WO3 (P63/mcm): theory against experiment

Lattice constant a
- calculated, r2SCAN: 7.451 Å
- lab: 7.324 Å (powder X-ray diffraction)

Lattice constant c
- calculated, r2SCAN: 7.498 Å
- lab: 7.663 Å (powder X-ray diffraction)